Simulation summary

| crystal | space group | method | volume [Å³ per atom] | experiment |
|---|---|---|---|---|
| AgCuAl | P3m1 | GGA-PBEsol | 14.6 | - |
| 3R-MoSe2 | - | PET-OMat-S+D3(BJ) (machine-learned potential) | 19.7 | - |
| Sn3Si3Ge2 | Cm, No. 8 | GGA-PBE | 26.8 | - |
| zinc-blende HgSe | F-43m, No. 216 | PET-OMAD-S (machine-learned potential) | 28.8 | volume = 27.98 Å³/atom (diffraction) |
| PbSi2N4 | Pm, No. 6 | GGA-PBEsol | 12.2 | - |
| YBiSSe2 | R3m | PBE+D3(BJ) | 26.8 | - |
| Cu4Al | R-3m | PET-OMat-S (machine-learned potential) | 12.5 | - |
| LaYAl2O6 (lanthanum yttrium aluminum oxide) | P4/mmm, No. 123 | GGA-PBE | 10.7 | - |
| ZnCdTe2 (zinc cadmium telluride) | P-4m2, No. 115 | bond-order (force field) | 30.6 | - |
| Hf2TaC3 (hafnium tantalum carbide) | Immm, No. 71 | r²SCAN | 11.9 | - |
| GaAl4P5 (gallium aluminum phosphide) | I-4, No. 82 | SevenNet-l3i5+D3(BJ) (machine-learned potential) | 20.2 | - |
| K2H4PN | Pm | r²SCAN | 18.1 | - |
| intermetallic Ir3Pt | Pm-3m, No. 221 | GGA-PBEsol | 14.3 | - |
| Ca2F3Cl | R3m, No. 160 | PET-MAD-S 1.6 (machine-learned potential) | 16.8 | - |
| CdHgI4 (cadmium mercury iodide) | P-4m2, No. 115 | PET-OMAD-S+D3(BJ) (machine-learned potential) | 36.6 | - |
| Hf2Zr3N5 (hafnium zirconium nitride) | Immm, No. 71 | GGA-PBEsol | 11.6 | - |
| Ti2Ni2GeSi | Pmn2_1, No. 31 | SevenNet-l3i5 (machine-learned potential) | 13.6 | - |
| Li2CuMoWO8 | P1 | r²SCAN | 10.7 | - |
| LuLaTe6 (lutetium lanthanum telluride) | Amm2, No. 38 | PBE+D3(BJ) | 29.7 | - |
| Zn4S3O | Pm-3m, No. 221 | PET-OMAD-S (machine-learned potential) | 14.4 | - |
| CdZnSeTe | P3m1, No. 156 | Stillinger-Weber (force field) | 28.1 | - |
| HfNiSi (hafnium nickel silicide) | F-43m, No. 216 | PET-OMat-S (machine-learned potential) | 16.0 | - |
| In2Ga2PAs2Sb | Pm, No. 6 | MACE-MPA-0 (machine-learned potential) | 27.4 | - |
| FeCuCo2Mn2Ni2 | P4mm | PET-OMat-S (machine-learned potential) | 11.7 | - |
| HfZrTi6N8 (hafnium zirconium titanium nitride) | P2/m, No. 10 | optB88-vdW | 10.2 | - |
| SrZrO3 | Imma | rigid-ion Morse (force field) | 14.1 | SrZrO3 (Pnma): volume = 13.79 Å³/atom (diffraction) |
| Ba2ZnWO6 (barium zinc tungsten oxide) | Fm-3m, No. 225 | PET-OMAD-S+D3(BJ) (machine-learned potential) | 13.0 | volume = 13.37 Å³/atom (diffraction) |
| AgCuF4 (silver copper fluoride) | P2_1/c, No. 14 | PET-MAD-S 1.6 (machine-learned potential) | 13.0 | - |
| AgBiSeS | P2/m, No. 10 | GGA-PBEsol | 22.6 | - |
| Zr4AuP | P4/mcc | GGA-PBEsol | 19.1 | - |
| intermetallic PtSn4 | Ccce, No. 68 | PET-OMAD-S (machine-learned potential) | 23.4 | volume = 23.39 Å³/atom (diffraction) |
| Ta4CrW3N8 (tantalum chromium tungsten nitride) | P3m1, No. 156 | GGA-PBEsol | 10.2 | - |